When Cd2STe (space group No. 122) is calculated with Stillinger-Weber (force field), the V/N is 29.1 Å^3/atom.

When ZrMo2O8 (space group Pmn21) (+2% uniaxial strain along [001]) is calculated with r²SCAN+SOC, the V/N is 18.3 Å^3/atom. Experimentally, unstrained ZrMo2O8 (Pmn21) has a volume of 17.87 Å³/atom (diffraction).